Simulation summary

DD-PBE0 predicts that Fe_Ge in stannite Cu2ZnGeS4 (site fraction 1/4) has a calculated widest gap near the Fermi level of 0.466 eV, a calculated gap between filled and empty levels of 0.000 eV, a net spin moment of the cell of 4 μB and a largest spin moment on one atom of 3.555 μB. When undoped Cu2ZnGeS4 (stannite, I-42m) is measured, the band gap is 2.25 eV (300 K, direct). PBEsol gives Ga_Be (site 1 of 2) in MgBe2Te3 [Cc] (site fraction 1/12) a calculated widest gap near the Fermi level of 1.469 eV and a calculated gap between filled and empty levels of 0.000 eV. DD-r²SCANH gives InAl4P3Sb2 [Cm] a calculated widest gap near the Fermi level of 1.663 eV and a calculated gap between filled and empty levels of 1.663 eV. r²SCANh predicts that Br substituting for Se in Cs4KCuO2Se [P4/mmm] (1 in 4) has a calculated widest gap near the Fermi level of 1.154 eV and a largest spin moment on one atom of 0.037 μB. HSE06 gives ordered Cd0.625Hg0.375Te [P-4] a calculated widest gap near the Fermi level of 0.876 eV and a calculated gap between filled and empty levels of 0.876 eV. B3PW91 gives S substituting for As in Li4SrAs2 [R-3m] (1 in 14) a calculated widest gap near the Fermi level of 1.168 eV and a largest spin moment on one atom of 0.023 μB. GW (G0W0 from HSE06) gives Ti_La in KLaS2 [R-3m] (site fraction 1/7) a calculated widest gap near the Fermi level of 2.629 eV and a calculated gap between filled and empty levels of 2.629 eV. When KLaS2 (R-3m) is measured, the optical gap is 3.82 eV (at room temperature, from the photoluminescence excitation spectrum, on a lightly Eu-doped single crystal). HSE06 predicts that neutral V_Sb in ordered Ga0.25Al0.75Sb [I-42m] (32-atom supercell) has a calculated widest gap near the Fermi level of 0.273 eV and a calculated gap between filled and empty levels of 0.000 eV.